{"compound": "2H-stannic sulfide", "system": "two-dimensional crystal, 4 monolayers", "method": "PBE+D3(BJ)", "calculated E_gap [eV]": 1.42, "experiment": "SnS2 (P-3m1): band gap 2.27 eV (monolayer)"}
{"compound": "AlBP2", "space_group": "P-4m2", "method": "PBEsol", "calculated E_gap [eV]": 0.51}
{"compound": "YbH2", "space_group": "Pnma", "system": "(100) surface, 11.3 Å film", "method": "HSE06", "remark": "4f levels left out", "calculated E_gap [eV]": 4.13}
{"compound": "PbZr₃O₈", "space_group": "Cmmm, No. 65", "method": "PBE0", "calculated E_gap [eV]": 3.70}
{"compound": "SiCO₄ (1 1 0) surface", "space_group": "C222₁, No. 20", "system": "9.0 Å thick film", "method": "HSE06", "calculated E_gap [eV]": 6.67}
{"compound": "TaAsP", "system": "(100)-oriented slab, ~12 Å thick, indexed on the ordered crystal's axes", "method": "HSE03", "calculated E_gap [eV]": 0.00}
{"compound": "Sn₂Ge₂SSe₃", "space_group": "Pm, No. 6", "system": "two-dimensional crystal, 2 monolayers", "method": "HSE06", "remark": "doubtful: the step to a band edge, which was taken from another method's bands, may not hold here", "calculated E_gap [eV]": 0.56}
{"compound": "MgZn₃O₄", "space_group": "Cm, No. 8", "method": "LAK", "calculated E_gap [eV]": 1.95, "experiment": "Mg0.25Zn0.75O (alloy, wurtzite, P63mc): band gap 3.8 eV (film, 300 K, optical absorption)"}
{"compound": "iron diantimonide (0 0 1) surface", "space_group": "Pnnm, No. 58", "system": "4.7 Å thick film", "method": "LDA", "remark": "doubtful", "calculated E_gap [eV]": 0.00, "experiment": "bulk FeSb2 (marcasite, orthorhombic Pnnm): band gap 0.03 eV (single crystal, four-probe resistivity)"}
{"compound": "IrRh₂Co₃", "space_group": "P1, No. 1", "method": "PBEsol", "calculated E_gap [eV]": 0.00}
{"compound": "CuInTe2", "space_group": "I-42d", "method": "HSE06", "calculated E_gap [eV]": 1.01, "experiment": "band gap 0.96 eV"}
{"compound": "NbWO₄", "space_group": "Cm, No. 8", "system": "two-dimensional crystal, 1-layer-thick film", "method": "LDA", "calculated E_gap [eV]": 0.00}
{"compound": "rosiaite-type lead metaantimonate", "method": "PBEsol", "calculated E_gap [eV]": 1.91, "experiment": "band gap 3.54 eV (powder, UV-vis diffuse reflectance)"}
{"compound": "BaSrZrTiO₆", "space_group": "F4̄3m, No. 216", "method": "PBE", "calculated E_gap [eV]": 2.45}
{"compound": "beta-Ga2Se3", "space_group": "Cc", "system": "(010) surface, 11.7 Å film", "method": "PBE", "calculated E_gap [eV]": 1.32, "experiment": "bulk Ga2Se3 (β, Cc): band gap 1.96 eV (300 K, indirect, electroabsorption)"}
{"compound": "SnSb₂Te₄", "space_group": "R3̄m, No. 166", "method": "rSCAN", "calculated E_gap [eV]": 0.20}
{"compound": "ZrTiN₂", "space_group": "P4/mmm, No. 123", "method": "PBEsol", "calculated E_gap [eV]": 0.00}
{"compound": "WMoS3Se", "space_group": "Cm", "system": "sheet, 1 layer", "method": "PBEsol", "calculated E_gap [eV]": 1.77}
{"compound": "Al₂NP (112̄0) surface", "space_group": "R3m, No. 160", "system": "5.2 Å thick film", "method": "PBE", "calculated E_gap [eV]": 0.83}
{"compound": "silicon(IV) oxide", "system": "(001)-oriented slab, ~9 Å thick, outermost O replaced by Te", "method": "HSEsol", "calculated E_gap [eV]": 2.43}
{"compound": "Ti₂Rh₅Cu₂Al₅", "space_group": "P4mm, No. 99", "method": "PBE", "calculated E_gap [eV]": 0.00}
{"compound": "wurtzite InP", "space_group": "P63mc", "system": "(10-10) surface, 14.6 Å film", "method": "HSE06@PBE", "calculated E_gap [eV]": 1.43, "experiment": "InP (P63mc): band gap 1.42 eV (nanostructure, 300 K, photoluminescence)"}
{"compound": "Zn₂SeS (112̄0) surface", "space_group": "P3m1, No. 156", "system": "9.7 Å thick film", "method": "PBEsol", "calculated E_gap [eV]": 2.19}
{"compound": "orthorhombic germanium(II) selenide", "system": "two-dimensional crystal, 4 monolayers", "method": "rev-vdW-DF2", "calculated E_gap [eV]": 0.80, "experiment": "GeSe (Pnma): band gap 1.26 eV (nanostructure, 4 layers, diffuse reflectance)"}
{"compound": "Cs₂SiCl₅F", "space_group": "I4mm, No. 107", "method": "HSE06@PBE", "calculated E_gap [eV]": 5.17}
{"compound": "B2 RuZr (1 1 0) surface", "space_group": "Pm3̄m, No. 221", "system": "6.9 Å thick film", "method": "PBE", "calculated E_gap [eV]": 0.00}
{"compound": "Si₃Ge₅", "space_group": "P4̄3m, No. 215", "method": "GFN1-xTB (tight binding)", "calculated E_gap [eV]": 0.24}
{"compound": "wurtzite cadmium(II) selenide (101̄0) surface", "system": "11.2 Å thick film", "method": "PBE+D3(BJ)", "calculated E_gap [eV]": 1.39, "experiment": "bulk CdSe (hexagonal, P63mc): band gap 1.74 eV"}
{"compound": "face-centered cubic elemental cadmium", "method": "PBE+SOC", "calculated E_gap [eV]": 0.00, "experiment": "Cd (phase not stated): band gap 0 eV (metallic, no gap)"}
{"compound": "FeNiTlTe₂", "space_group": "F222, No. 22", "method": "PBEsol", "calculated E_gap [eV]": 0.00}
{"compound": "lanthanum dodecaboride (0 0 1) surface", "space_group": "Fm3̄m, No. 225", "system": "7.6 Å thick film", "method": "PBE", "calculated E_gap [eV]": 0.00}
{"compound": "monoclinic KO₃Cl", "method": "r2SCAN+D3(BJ)", "calculated E_gap [eV]": 6.00, "experiment": "band gap 8.0 eV (reflection and photoemission yield spectra)"}